Simulation summary

Formula & Symmetry & Case & lab value & Functional & Remark & Result \\
\hline
Ti$_4$Co$_2$Al$_3$Ga$_3$ & I4/mmm & - & - & DFT (PBEsol) & - & density of electronic states g(E) within roughly 0.4 eV on either side of the Fermi level 0.736 states/eV per atom; spin polarisation in the vicinity of the Fermi level -2.07 %; shear modulus (VRH average) 82.28 GPa; Young's modulus (Voigt–Reuss–Hill average) 206.4 GPa; maximum zone-centre vibrational frequency of the computational cell 341.1 cm⁻¹; largest on-site spin moment 0.272 μB \\
L12 TiRh$_3$ & - & +1.5% uniaxial strain along [001] & unstrained TiRh3 (Pm-3m): volume 13.96 Å³/atom (diffraction) & DFT (PBEsol) & - & volume per atom 14 A^3/atom \\
MgIn$_2$GeN$_4$ & I$\bar{4}$2m & - & - & r2SCAN meta-GGA & without LO-TO splitting & highest-frequency Γ mode without LO–TO splitting 692 cm⁻¹ \\
CsRbLi2Hg2Se4 & Cmm2 & - & - & r2SCAN meta-GGA & - & electron effective mass m* 0.42 m0 \\